Calculated properties

Crystal  Space group  Case  Functional  Remark  Result  experimental value
ordered GaP$_{0.25}$As$_{0.75}$  #8  -  HSE06+D3(BJ)  -  calculated E$_g$ (direct) 1.353 eV  GaP0.25As0.75 (alloy, F-43m): band gap 1.72 eV (film, photoluminescence)
Ta2O5  C2/m  +1.6% uniaxial strain along [010], other dimensions held  DFT-PBEsol  -  ⟨d$_{NN}$⟩ 1.884 angstrom; minimum distance from O to its nearest neighbors 1.858 angstrom; longest O–neighbour distance in the first coordination sphere 2.072 angstrom  -
Sb$_2$Se$_3$ (antimony(III) selenide)  #62  (100) biaxial strain, ε$_∥$ = +2.25%, ε$_⊥$ = 0  PET-OMat-S+D3(BJ) (machine-learned potential)  -  E(ε) − E(0) 7.250 meV atom⁻¹; direction-averaged in-plane stress σ$_{ip}$ (positive for tension) 1.811 GPa  -
Sc$_2$O$_3$ (scandium(III) oxide)  #12  uniaxial strain ε = -3.6% along [001]  DFT-r2SCAN  -  calculated band gap 4.3 eV  unstrained Sc2O3 (Ia-3): band gap 5.7 eV
TiNi4Al  F-43m  -  DFT-r2SCAN  -  mean atomic volume 12 Å³ per atom  -
Ba3NiIrO6  R-3c  -  PBE+U  -  mean atomic volume 16 Å³ per atom  -
PtAu$_2$NiSi$_4$  #6  -  MACE-MPA-0 (machine-learned potential)  -  mean atomic volume 17 Å³ per atom  -
rock-salt titanium mononitride  -  (001) plane strained biaxially by +0.75%  optB88-vdW  -  mean atomic volume 10 Å³ per atom  unstrained TiN (Fm-3m): volume 9.51 Å³/atom (diffraction)
TiC$_2$O$_6$  #5  -  DFT-PBE  doubtful  orientationally averaged effective hole mass (harmonic average) 2.495 m_e  -
AlCu  #221  -  PET-OMAD-S (machine-learned potential)  -  mean atomic volume 13 Å³ per atom  AlCu (C2/m): volume 14.03 Å³/atom (diffraction)
BiTaTe4  Pmn21  -0.8% biaxial strain in the (001) plane  CHGNet 0.3.0+D3(BJ) (machine-learned potential)  -  E(ε) − E(0) 0.151 meV atom⁻¹; direction-averaged in-plane stress σ$_{ip}$ (positive for tension) -0.152 GPa  -
ordered AlP$_{0.5}$As$_{0.5}$  #6  -  GW (G0W0 from PBEsol)  -  calculated band gap 1.9 eV  -
AlB$_4$N$_5$  #8  -  rev-vdW-DF2  -  mean atomic volume 9 Å³ per atom  -
Ta$_3$CN$_2$  #38  -  DFT-PBEsol  -  cell parameter a 2.911 angstrom; lattice constant b 9.154 angstrom; c 5.171 angstrom; volumetric mass density 14.05 g/cm³; ⟨d$_{NN}$⟩ 2.087 angstrom; minimum distance from N to its nearest neighbors 2.037 angstrom  -
RuCo$_2$NiSi$_8$  #160  (0001) plane strained biaxially by +0.75%  DFT-PBE  -  cell parameter a 3.837 angstrom; c 38.44 angstrom; volumetric mass density 5.106 g/cm³; ⟨d$_{NN}$⟩ 2.322 angstrom; minimum distance from Ru to its nearest neighbors 2.409 angstrom; longest Ru–neighbour distance in the first coordination sphere 2.554 angstrom  -
WCo$_2$  #227  -  DFT-PBEsol  -  net magnetic moment μ 0.1 μB/atom  -
AlB2-type ThAl$_2$  -  -  DFT-r2SCAN  -  mean atomic volume 23 Å³ per atom  volume 23.13 Å³/atom (diffraction)
ordered Sr$_{0.5}$Ba$_{0.5}$HfO$_3$  #123  -  HSE06@PBE  -  calculated E$_g$ (direct) 5.718 eV  -
tetragonal K2SnBr6  P4/mnc  -2.4% biaxial strain in the (001) plane  MACE-MPA-0 (machine-learned potential)  -  E(ε) − E(0) 1.459 meV atom⁻¹; direction-averaged in-plane stress σ$_{ip}$ (positive for tension) -0.266 GPa  -
WRe  #221  at p = 16 GPa  DFT-PBE  without LO-TO splitting  highest phonon wavenumber at q = 0 (without LO–TO splitting) 108 cm⁻¹  -
GaAl$_6$SbAs$_6$  #8  -  DFT-r2SCAN  -  mean atomic volume 24 Å³ per atom  -
GaAl$_2$N$_3$  #71  (001) plane strained biaxially by +2%  DFT-PBE  -  static dielectric constant ε$_0$ 36  -
ordered Hg$_{0.5}$Zn$_{0.5}$S  #186  uniaxial strain ε = +2.4% along [11$\bar{2}$0]  DFT-r2SCAN  -  lowest Γ-point phonon frequency excluding acoustic modes (imaginary reported as negative) 23.47 cm⁻¹  -
Li$_4$Au$_2$SnPb  #160  -  PBEsol+D3(BJ)  -  calculated band gap 0.0 eV  -